Cu2C (space group Pnnm) was studied in PET-MAD-S 1.6 (machine-learned potential) (remark: doubtful: it relaxed to a cell whose proportions differ from the given one's by over 8%), where its bulk modulus B_0 equals 168 GPa.
InGaN2 (space group Cm) (+1% uniaxial strain along [001]) was studied in DFT (PBEsol), where its a equals 12.33 angstrom, its lattice parameter b equals 3.336 angstrom, its lattice constant c equals 8.092 angstrom, its mass per unit volume equals 6.595 g cm⁻³, its mean distance to the closest neighbouring atom equals 2.012 angstrom and its minimum distance from Ga to its nearest neighbors equals 1.918 angstrom.
Within MACE-MPA-0 (machine-learned potential), Mn2GaAl2Ge (space group P4mm) is found to have a min. optical phonon freq. at Γ (imag. as negative) of 117.0 cm^-1.
Within PET-OMat-S (machine-learned potential), NaCl-type gadolinium(III) nitride ((110) in-plane biaxial strain of +0.5%) is found to have a volume of 15.6 A^3/atom. Experimentally, unstrained GdN (Fm-3m) has a volume of 15.62 Å³/atom (diffraction).
Cs5RbI6 (space group P2/m) was studied in WC, where its volume equals 44.5 A^3/atom.
Within DFT (PBE), Nb4ZrN5 (space group Immm) is found to have an E_f of -1.16 eV atom⁻¹.
Within PBE+D3(BJ), LiBiO2 (space group R-3m) is found to have a calculated VBM–CBM gap of 1.13 eV.
Within optB88-vdW, ordered InSe0.5S0.5 (space group P-6m2) is found to have a conduction-band effective mass of 0.09 m_0.
Within hybrid DFT (HSE06), Mg3CdO4 (space group Pm-3m) is found to have a calculated VBM–CBM gap of 2.69 eV.
WO3 (space group Pm-3m) (-1% biaxial strain in the (110) plane) was studied in DFT (PBEsol), where its strain energy per atom equals 4.253 meV per atom and its mean in-plane stress σ_∥ (positive = tensile) equals -4.707 GPa.
Within DFT (PBEsol), a free-standing 2D crystal of Y2CNIBr is found to have a DOS within ~0.2 eV of E_F of 0.180 states/eV per atom.
ordered Si0.125Ge0.875 (space group Cm) was studied in DFT (PBE), where its DOS within ~0.2 eV of E_F equals 0.025 states/eV per atom.
Within DFT (PBE), MgZn3S2Se2 (space group P3m1) ([0001] axis strained uniaxially by -2.25%) is found to have an a of 4.012 angstrom, a lattice constant c of 12.82 angstrom, a mass per unit volume of 4.110 g cm⁻³, a mean distance to the closest neighbouring atom of 2.414 angstrom, a minimum distance from Se to its nearest neighbors of 2.450 angstrom and a distance from Se to its farthest first-shell neighbor of 2.507 angstrom.
SmLaSb2Te2 (space group P4mm) was studied in DFT (PBEsol), where its calculated VBM–CBM gap equals 0.00 eV.
SbFeO3 (space group R3m) was studied in vdW-DF-C09 (remark: not the ground state), where its largest single-site spin moment (m_max) equals 2.938 Bohr magnetons.
Within DFT (PBEsol), a free-standing 2D crystal of CrOBr (chromium oxide bromide) is found to have a mean distance to the closest neighbouring atom of 2.128 angstrom, a height difference Δz between the highest and lowest atoms of 5.320 angstrom, an a of 3.257 angstrom, a lattice parameter b of 3.835 angstrom and an average distance from the Cr site to its 4 nearest neighbors of 2.000 angstrom.